crystal	symmetry	system	theory	remark	result	experiment
Cu2HgSnSSe3	Cm	-	LDA	-	bulk modulus 70 GPa	-
zinc-blende MgSe	F-43m	-	HSE06	-	calculated band gap 3.65 eV	band gap = 4.05 eV (zinc blende, 300 K)
GaTaO4	Cmmm	+3% uniaxial strain along [100]	DD-r²SCANH	-	calculated band gap 3.98 eV	unstrained GaTaO4 (P2/c): band gap = 4.61 eV (powder, diffuse reflectance)
TaSi2	Cmcm	-	LDA	-	volume 14.5 Å³/atom	TaSi2 (P6422): volume = 14.47 Å³/atom (diffraction)
CaTaO3	R3c	-	PBEsol	-	calculated band gap 0.00 eV	-
Ge5Si3	Cm	-	HSE06	-	calculated band gap 1.07 eV	-
Pt2AgAu	P2/m	biaxially strained by +2% in the (001) plane	r²SCAN+SOC	-	density of states within about 0.2 eV of the Fermi level 0.513 states/eV per atom; mean Fermi velocity 5.404 10⁵ m/s; mean in-plane stress, positive in tension 5.482 GPa	-
Cs4KCuO2Te	P4/mmm	-	LDA	doubtful	mean electronic relative permittivity 3.813; long-wavelength refractive index (mean over directions) 1.953	-
SrCu3S2O2	Amm2	-	r²SCAN+D3(BJ)-ATM	-	formation energy -0.87 eV/atom	-
LaCuP	I4_1md	-	PET-MAD-S 1.6 (machine-learned potential)	-	shear modulus (Hill average) 47.49 GPa; Young's modulus (Hill average) 121.0 GPa; elastic constant C11 138.3 GPa; elastic constant C12 66.20 GPa; elastic constant C13 57.52 GPa; elastic constant C33 163.6 GPa	-
TiMoC	R-3m	-	PBEsol	without LO-TO splitting	highest zone-center phonon 693 cm-1	-
CsLiCdSe2	I-4m2	-	r2SCAN	-	mean lattice thermal conductivity at 300 K 1.337 W/(m K); lattice thermal conductivity across the c axis at 300 K 1.589 W/(m K); lattice thermal conductivity along the c axis at 300 K 0.836 W/(m K); mean lattice thermal conductivity at 300 K with a single isotope of each element 1.349 W/(m K)	-
ScGaAlN3	I4mm	at 8 GPa	r2SCAN	-	lattice constant a 3.021 Å; lattice constant c 12.52 Å; density 5.337 g/cm³; mean distance to the nearest neighbour 2.013 Å; shortest distance from Sc to its first shell of neighbours 2.138 Å; longest distance from Sc to its first shell of neighbours 2.181 Å	-
Sc3Zr	P4/mmm	-	rSCAN	-	density of states within about 0.2 eV of the Fermi level 1.481 states/eV per atom; mean Fermi velocity 2.344 10⁵ m/s	-
Y4Cu3AgSn2	Cm	-	HISS	-	calculated band gap 0.00 eV	-
Hg3BeSe2Te2	Pmm2	-	SOGGA	-	volume 27.8 Å³/atom	-
Al4BAs5	R3m	-	PET-OMAD-S (machine-learned potential)	-	formation energy -0.22 eV/atom	-
27R-SiC	R3m	-	HSE06	-	calculated band gap 2.93 eV	SiC (α (hexagonal), P63mc): band gap = 2.9 eV
InNbCu4	F-43m	-	r2SCAN	doubtful	magnetic moment 0.31 μB/atom	-
HfAuGa	F-43m	-	PET-OMat-S (machine-learned potential)	-	lowest optical phonon at the zone centre (negative if imaginary) 151.2 cm⁻¹	-
Sc4HfTiIn6	I4/mmm	-	PBEsol	-	spin polarisation near the Fermi level 14.94 %; shear modulus (Hill average) 48.99 GPa; Young's modulus (Hill average) 123.3 GPa; Poisson's ratio (Hill average) 0.258; longitudinal speed of sound in a polycrystal 4.545 km/s; transverse speed of sound in a polycrystal 2.595 km/s	-
LiZnAsO4	I-4	-	AM05	-	hole mass (harmonic mean over directions) 3.106 m_e	-
SiO2	P-3m1	-	rVV10	-	calculated band gap 5.60 eV	SiO2 (quartz, P3121): band gap = 9.0 eV (approximate)
Al2S3	R-3	-	MACE-MPA-0 (machine-learned potential)	-	volume 18.1 Å³/atom	-
stannite Cu2ZnGeSe4	I-42m	uniaxial [100] strain of -3.6%	r2SCAN	-	lattice constant c 11.35 Å; density 5.591 g/cm³; mean distance to the nearest neighbour 2.400 Å; shortest distance from Se to its first shell of neighbours 2.387 Å; longest distance from Se to its first shell of neighbours 2.466 Å; mean transverse strain 1.384 %	unstrained Cu2ZnGeSe4 (stannite, I-42m): a = 5.61, c = 11.047 Å (300 K); unstrained Cu2ZnGeSe4 (tetragonal stannite, I-42m): density = 5.54 g/cm³ (calculated from X-ray cell)
Ta3W4Ru	Pmm2	-	PET-OMAD-S (machine-learned potential)	-	bulk modulus 256 GPa	-
NbRuSi2	P4/nmm	-	HSE06	-	formation energy -0.47 eV/atom	-
La2NiZn	Amm2	pressurized to 1.5 GPa	OFR2	-	volume 23.8 Å³/atom	-
InGa3P3Sb	Pm	-	HSE06	without LO-TO splitting	highest zone-center phonon 350 cm-1	-
CsNaSeF6	P312	-	r²SCAN+D3(BJ)-ATM	-	mean electronic relative permittivity 2.081; long-wavelength refractive index (mean over directions) 1.443; birefringence (extraordinary less ordinary index) -0.004	-
B1 CdO	-	-	r2SCAN	-	longitudinal speed of sound in a polycrystal 5.237 km/s; transverse speed of sound in a polycrystal 2.582 km/s; elastic Debye temperature 365.3 K	Debye temperature = 415 K (cubic)
Ga2Si2O7	C2/m	-	SevenNet-0 (machine-learned potential)	-	lowest optical phonon at the zone centre (negative if imaginary) 80.55 cm⁻¹	-